Simulation summary

compound & symmetry & case & method & result & measured \\
\hline
TeAsBr & P3m1 & constrained to the TeAsCl lattice & BEEF-vdW & min. optical phonon freq. at Γ (imag. as negative) 70.88 cm^-1 & - \\
NaAgHgSiTe4 & I-4 & - & r2SCAN & cell volume per atom 33.4 Å^3/atom & - \\
TiS3 (titanium trisulfide) & Cmcm & - & LDA & cell volume per atom 17.4 Å^3/atom & TiS3 (P21/m): volume = 18.12 Å³/atom (293 K, diffraction) \\
lithium zirconium rhodium germanide (LiZrRhGe) & F-43m & - & MS2 & calculated VBM–CBM gap 1.59 eV & - \\
sodium copper carbide (NaCuC2) & P4/mmm & - & PBEsol & min. optical phonon freq. at Γ (imag. as negative) 94.29 cm^-1 & - \\
HfNb3S6Te2 & P3m1 & - & rVV10 & cell volume per atom 22.6 Å^3/atom & - \\
ordered In0.8Ga0.2As & Imm2 & constrained to the In4GaP5 lattice & HISS & calculated minimum direct band gap 1.473 eV & In0.8Ga0.2As (alloy, zinc blende, F-43m): band gap = 0.51 eV (film, 300 K, photoluminescence) \\
calcium cadmium silicide (CaCdSi) & P6_3/mmc & - & PET-OMat-S (machine-learned potential) & cell volume per atom 23.5 Å^3/atom & - \\
Au2CuSbSe4 & I-42m & pressurized to 1 GPa & PBEsol & min. optical phonon freq. at Γ (imag. as negative) 22.24 cm^-1 & - \\
intermetallic Mo3Ru2Ni & P-6m2 & - & OFR2 & calculated VBM–CBM gap 0.00 eV & - \\
intermetallic Pd3Al & Pm-3m & - & LDA & cell volume per atom 13.9 Å^3/atom & - \\
ZrS2 (zirconium disulfide) & P6_3mc & [11-20] axis strained by +3%, remaining dimensions unchanged & HSE06+D3 & min. optical phonon freq. at Γ (imag. as negative) 15.33 cm^-1 & - \\